Computed values

Dy2SeS (space group R-3m, No. 166), (10-14) surface by r2SCAN meta-GGA -> surface energy γ 0.7 J/m^2
GeCN3H6I3 (space group P21/c) by r2SCAN+rVV10 -> average volume per atom 18 A^3/atom; vs measured: volume 18.71 Å³/atom (293 K, diffraction)
Ca2NiIn8 (space group P4/mmm) by r2SCAN meta-GGA -> calculated band gap 0.0 eV
Mg4Al6O12Se (space group I-43m, No. 217) by TDDFT on the F centre (PBE0, in an embedded cluster) -> mean F-band absorption energy E_abs from time-dependent DFT 3.12 eV, F-centre excitation energy (lowest band component, TD-DFT) 3.121 eV, splitting of the F-center band components at the TD-DFT level 0.00 eV
MgNi2Sb (space group P63/mmc, No. 194), (10-16) surface, no spin by r2SCAN meta-GGA -> surface energy γ 1.2 J/m^2
Ca7Pt24SnO48 (space group Cmmm) by r2SCAN meta-GGA -> shear modulus G 69 GPa, Young's modulus 187 GPa
cubic zirconium pyrovanadate (space group Pa-3, No. 205) by r2SCAN+U -> average volume per atom 18 A^3/atom
YAlGe (space group Cmcm) by r2SCAN meta-GGA -> magnetization M 0.0 Bohr magnetons per atom
W3Si4 (space group I4/mmm, No. 139), (001) surface by r2SCAN meta-GGA -> surface energy γ 2.6 J/m^2
Gd3RuO7 (space group Cmc21, No. 36) by r2SCAN meta-GGA -> bulk modulus B0 133 GPa
Pd4Cu3Sb (space group Pmma, No. 51), (221) surface by r2SCAN+rVV10 -> workfunction 4.9 eV
RaGe4O9 (space group P321) by HSE06 hybrid DFT -> calculated smallest direct band-gap energy Eg,dir 5.00 eV, bandgap calculated with spin–orbit coupling (SOC) 5.00 eV
alpha-magnesium pyrovanadate by r2SCAN meta-GGA -> self-trapped electron level depth 1.78 eV, electron self-trapping energy 0.86 eV, small electron polaron binding energy on a metal or metalloid site 0.86 eV
LuBiO4 (space group P4/nbm, No. 125) by r2SCANh -> average volume per atom 13 A^3/atom
CaMgGeO4 (space group Pnma, No. 62) by HSE06 with spin-orbit coupling where it matters, over all directions -> CBM effective mass 0.44 mₑ
Cd32AlSe8S24 (space group Cm, No. 8), no spin by r2SCAN+rVV10 -> ρ_calc 4.99 g/cm3, crystal binding energy relative to isolated atoms 2.90 eV atom⁻¹, N(EF) 0.043 per eV per atom
Sc2MgN (space group R-3m, No. 166) by r2SCAN meta-GGA -> formation enthalpy -1.1 eV atom⁻¹
γ-Ba4Ta2O9 (space group P63/m, No. 176), cobalt at an interstitial site by r2SCAN meta-GGA -> binding energy of a single interstitial Co atom -3.09 eV, relaxation volume of one Co interstitial 4.1 Å^3, change in total magnetization of the cell upon insertion of one Co atom 1 μB
D03 Ta3W by DFT (PBEsol) -> calculated band gap 0.0 eV
rock-salt zinc monoselenide, (331) surface by r2SCAN meta-GGA -> ionization potential (IP) 5.3 eV; vs measured: ZnSe (F-43m): ionisation energy 6.82 eV (vacuum-cleaved surface)
chalcopyrite zinc silicon diarsenide, (110) surface by band alignment (HSE06, as a correction to r2SCAN+rVV10) -> lower of the electron and hole barriers from rutile TiO2 at the HSE06 level -2.95 eV, hole barrier Φh from rutile TiO2 at the HSE06 level -2.95 eV, HSE06 electron injection barrier from rutile TiO2 at the most stable facet 1.26 eV
PtSi15C16 (space group Cm, No. 8), (021) surface by r2SCAN meta-GGA -> surface energy γ 2.4 J/m^2
La3YO6 (space group R-3), (21-34) surface by r2SCAN+rVV10 -> electron affinity (semilocal DFT) 0.53 eV, ionisation energy I at the semilocal level 4.78 eV
Cs4Fe2O5 (space group C2/c) by r2SCAN+U -> shear modulus G 14 GPa, Young's modulus 36 GPa
MnFeB (space group Ima2) by r2SCAN meta-GGA -> minimum anti-site pair energy 0.00 eV
LaMg4In2 (space group Pnnm, No. 58), hydrogen at an interstitial site by r2SCAN meta-GGA -> binding energy of a single interstitial H atom 0.11 eV, relaxation volume of one H interstitial 1.9 Å^3
Nb3N2 (space group Immm) by r2SCAN meta-GGA -> calculated band gap 0.0 eV
Mg2Ga2Te5 (space group P-3m1, No. 164) by HSE06+D3 -> calculated band gap 0.9 eV
2H delafossite CuCoO2 by DFT (PBEsol) -> magnetization M 0.0 Bohr magnetons per atom
MnGa2F6 (space group C2/c, No. 15) by r2SCAN+U -> maximum local magnetic moment 4.26 μB, magnetization 0.00 T, magnetic energy difference ΔE = E_other − EFM (lowest-energy other order) -1 meV per magnetic atom
Ca7MnV8O16 (space group C2) by HSE06 hybrid DFT -> calculated band gap 3.1 eV
Li12Ag6In (space group R-3, No. 148), (0001) surface by RPBE (remark: on (0001), with the saddle 0.30 eV below the gas) -> RPBE activation energy for H2O dissociation from the gas phase 0.00 eV